Computed values

La2NiGa6 [Fm-3m], (111) surface, 15.3 Å film | SevenNet-0 (machine-learned potential) | surface energy: 0.86 J/m²
CaMg11Pd [C2/m], neutral V_Pd defect, 52-atom simulation cell | r2SCAN+rVV10 | DOS near EF (about ±0.4 eV): 0.457 states/eV per atom
LiAuC2(11-20) surface [P-6m2], 9.4-Å-thick slab | HSE06 hybrid DFT | ionization energy: 6.67 eV
CsCl-type uranium antimonide | HSE06 hybrid DFT | calculated band gap Eg: 0.00 eV; vs expt.: USb (NaCl type, Fm-3m): band gap 0 eV (metallic, no gap)
Cs4Sn2BrCl3I4 [C2/m] | PET-OMAD-S+D3(BJ) (machine-learned potential) | bulk modulus B: 18 GPa
SrMnZrN3 [P21/m] | r2SCAN meta-GGA (remark: doubtful) | Hill shear modulus: 54.42 GPa | Young's modulus (Voigt–Reuss–Hill average): 137.3 GPa | Poisson's ratio (Hill): 0.261 | longitudinal sound velocity vl (polycrystalline): 5.738 km/s | polycrystalline transverse sound velocity: 3.261 km/s | elastic Debye temperature θD: 438.5 K
Nb4Ru5Zn(101) surface [P4/mmm], 12.3-Å-thick slab | DFT (PBEsol) | DOS near EF (about ±0.2 eV): 0.627 states/eV per atom
MgAs3P [Pc] | r2SCAN+rVV10 | calculated band gap Eg: 0.34 eV
ScPtGe(001) surface [Pnma], 7.4-Å-thick slab | WC | WF: 3.24 eV
W5Ag2(100) surface [C2/m], 9.2-Å-thick slab | HSE06 hybrid DFT | DOS near EF (about ±0.2 eV): 0.457 states/eV per atom
PdNb2S2Se4 [C2/m], neutral V_Se defect (next to 2 Nb and 1 Pd), 27-atom simulation cell, with respect to the elemental phases | DFT (PBEsol) (remark: doubtful: it includes the strain energy of another functional's geometry) | formation energy E_f: 2.47 eV
GeSc2Te4 [I-4] | HSE06 hybrid DFT | volume: 37.8 Å³ per atom
Ta2MnFe [P4/mmm] | MACE-MPA-0 (machine-learned potential) | lowest q = 0 optical phonon frequency ν_opt (minus sign if imaginary): 97.44 cm-1
Hf6AgSb2, (10-10) film, about 13 Å thick (on the ordered crystal's own axes), with Ti for the outermost Hf | r2SCAN meta-GGA | DOS near EF (about ±0.2 eV): 0.665 states/eV per atom | spin polarization around the Fermi energy: 4.75 % | maximum spin magnetic moment on a single atom: 1.415 Bohr magnetons
germanium telluride [R-3m], two-dimensional (2D) nanosheet, 3L | rVV10 | ionization energy: 4.41 eV
Ca2CdSb2 [Cmc21] | HSE06 hybrid DFT | volume: 30.0 Å³ per atom; vs expt.: Ca2CdSb2 (Pnma): volume 29.25 Å³/atom (120 K, diffraction)
Ga2Al5As7 [Imm2], neutral Al_i defect, 28-atom simulation cell, with respect to the elemental phases | LAK (remark: doubtful: it includes the strain energy of another functional's geometry) | formation energy E_f: 4.26 eV
Mg3Ni2PdGa3 [P-6] | DFT-LDA | DOS near EF (about ±0.4 eV): 0.442 states/eV per atom
Sc5SiS4(110) surface [I4/m], 17.5-Å-thick slab | HSE12s | calculated band gap Eg: 0.00 eV
La4Sn2O [I4/mmm], (100) surface, 4.8 Å film | r2SCAN+D3(BJ)-ATM | DOS near EF (about ±0.2 eV): 1.083 states/eV per atom
Li2YBiTe4 [P2/m], neutral V_Y defect, 32-atom simulation cell | r2SCAN meta-GGA (remark: doubtful: the moment doesn't fit the electron count, so bands are partly filled on this k-mesh) | net spin magnetization integrated over the cell: 2.704 Bohr magnetons | maximum spin magnetic moment on a single atom: 0.318 Bohr magnetons
L12 trinickel silicide, Al_Ni defect, sublattice concentration 1/24 | optB86b-vdW | DOS near EF (about ±0.4 eV): 0.485 states/eV per atom
WTiSi2(100) surface [Pmn21], 4.0-Å-thick slab | DFT (PBEsol) | surface energy: 2.15 J/m²
V3S4 [P63/m], N substituting for S (4-fold site), 1 in 16 | r2SCAN meta-GGA | DOS near EF (about ±0.4 eV): 0.480 states/eV per atom
Ni5PdFe2 [I4/mmm] | HSE06 hybrid DFT | DOS near EF (about ±0.4 eV): 0.299 states/eV per atom | spin polarization around the Fermi energy: -35.84 % | maximum spin magnetic moment on a single atom: 3.574 Bohr magnetons
Ba3Be3AsP2H3 [R3] | DFT (PBEsol) | static k value: 14.7
MnFeAu4Pd3 [Cm] | TASK | DOS near EF (about ±0.4 eV): 0.434 states/eV per atom | spin polarization around the Fermi energy: -36.43 % | maximum spin magnetic moment on a single atom: 4.360 Bohr magnetons
Pd3Ni [P63/mmc] | DFT-LDA | calculated band gap Eg: 0.00 eV
silicon ditelluride, Sb_Si defect in a sheet, sublattice concentration 1/8 | TPSS (remark: doubtful: it includes the strain energy of another functional's geometry) | substitutional energy: 0.77 eV
Cs2MoOCl5(100) surface [I4mm], 14.3-Å-thick slab | r2SCAN meta-GGA | ionization energy: 5.92 eV
CaSn2Sb [P4/mmm], neutral Sb_Sn defect, 32-atom simulation cell | DFT-LDA | DOS near EF (about ±0.4 eV): 0.504 states/eV per atom
Cu21Si2Ge [Immm] | WC (remark: doubtful: it includes the strain energy of another functional's geometry) | enthalpy of mixing ΔH_mix from the Fm-3m end members Cu7Si and Cu7Ge: -0.386 meV atom⁻¹